DFT results

chalcopyrite MgSiP2 (I-42d) by DFT-PBE → total magnetic moment per atom 0.0 μ_B/atom
Ru3Nb4 (R-3) by DFT-PBE → computed energy gap 0.0 eV
K4V2O7 (C2) by DFT-r2SCAN → cell volume per atom 17 Å^3/atom
SnP2Se6 (R3) by rev-vdW-DF2 → total magnetic moment per atom 0.0 μ_B/atom
Ca2SiSe4 (Fd-3m) by r2SCAN+rVV10 → total magnetic moment per atom 0.0 μ_B/atom
TlSm (I4_1/amd) by DFT-PBE → cell volume per atom 29 Å^3/atom; vs observed: TlSm (Pm-3m): volume = 28.09 Å³/atom (diffraction)
K3NbO2S2 (Fmm2) by HSEsol → computed energy gap 4.2 eV
AlTlI4 (I-4) by DFT-HSE06 → computed smallest direct gap 4.09 eV
Co4FeMnTi2 (P4/mmm), treated as non-magnetic by DFT-r2SCAN → cell volume per atom 11 Å^3/atom
Mo6Co6C (Fd-3m) by DFT-r2SCAN → density ρ 9.69 g cm⁻³, signed distance to the hull of all other phases (positive above) 33 meV/atom, E_coh per atom 5.36 eV per atom, electronic DOS g(EF) 0.70 per eV per atom
Mn4MoSiB2 (I4/mcm) by DFT-r2SCAN → computed energy gap 0.0 eV
IrRuNbSi (Cmc2_1) by DFT-r2SCAN → cell volume per atom 15 Å^3/atom